AgAlF6 (R-3, No. 148) by SevenNet-0 (machine-learned potential) → frequency of the lowest Γ-point optical mode (negative values denote imaginary frequencies) 103.2 cm^-1
BaMoO4 (barium molybdate) (Cmcm, No. 63) by hybrid DFT (HSE06) → theoretical electronic band gap 5.5 eV; vs observed: BaMoO4 (scheelite, I41/a): optical gap = 4.5 eV (powder, ball-milled 5 h at 500 rpm, crystallite size 24 nm, UV-Vis absorption)
NiPdGaAl (F-43m) by r2SCAN+rVV10 → volume 13 Å^3/atom
pyrochlore Lu2V2O7, +2.4% strain along [110], no Poisson relaxation by DFT-PBEsol → frequency of the lowest Γ-point optical mode (negative values denote imaginary frequencies) -315.7 cm^-1
Ru2GaP (P4/mmm, No. 123), using the Ru2AlP cell parameters by vdW-DF2 → density of states N(E) averaged over approximately EF ± 0.2 eV 0.252 states/eV per atom, Fermi velocity averaged over the Fermi surface 6.946 10⁵ m/s
Pd9Al2Cd (P-3m1, No. 164) by DFT (r2SCAN) → density of states N(E) averaged over approximately EF ± 0.4 eV 0.765 states/eV per atom
MgSc2Cu (P4/mmm, No. 123) by DFT-PBEsol → resistivity ρ at 300 K 40 micro-ohm cm
Zn2Si2AsP3 (C2, No. 5) by DFT (r2SCAN) → static εr 12
HfPbGe2O8 (C2/m, No. 12) by DFT-PBEsol → electron band mass 0.27 m0
SrZnO2 (strontium zinc oxide) (Pnma, No. 62) by hybrid DFT (HSE06) → theoretical direct band gap 3.848 eV; vs observed: SrZnO2 (Pnma): band gap = 3.95 eV (nanostructure, optical absorption edge)
KLiCdO2 (P3m1) by hybrid DFT (HSE06) → theoretical direct band gap 2.719 eV
Fr2NaBiH2F4 (I4/mmm, No. 139) by r2SCAN+D3(BJ) (remark: without LO-TO splitting) → top zone-centre optical mode 1215 cm^-1
PbHgTe2 (Pmn21), at 1 GPa by DFT-PBEsol → frequency of the lowest Γ-point optical mode (negative values denote imaginary frequencies) 19.83 cm^-1
TiAs2O6ClF (P3, No. 143) by rVV10 (remark: doubtful: it relaxed to a cell whose proportions differ from the given one's by over 8%) → hole conductivity effective mass (directional harmonic mean) 6.781 m0, shear modulus (VRH average) 18.73 GPa, isotropic Young's modulus in the Voigt–Reuss–Hill (VRH) scheme 42.97 GPa, highest Γ-point phonon frequency of the simulation cell 873.0 cm^-1, excess enthalpy over a mechanical mixture of P-3 TiAs2O6F2 and P-3 TiAs2O6Cl2 0.315 meV/atom, Poisson's ratio from the Hill-averaged bulk and shear moduli 0.147
HfIn2 (P4/mmm, No. 123) by vdW-DF-C09 → resistivity–mean free path product in the basal plane 9.370 10⁻¹⁶ Ω m², ρ0λ along c 16.82 10⁻¹⁶ Ω m²
TiVO3 (R3c) by hybrid DFT (HSE06) (remark: not the ground state) → net spin moment 0.6 Bohr magnetons per atom